Calculated properties

In the lab, unstrained Ta5Si3 (I4/mcm) shows a volume of 15.76 Å³/atom (diffraction). At the PET-OMAD-S (machine-learned potential) level, α-pentatantalum trisilicide ((110) plane strained biaxially by -3%) shows a V/N of 15.0 Å³/atom.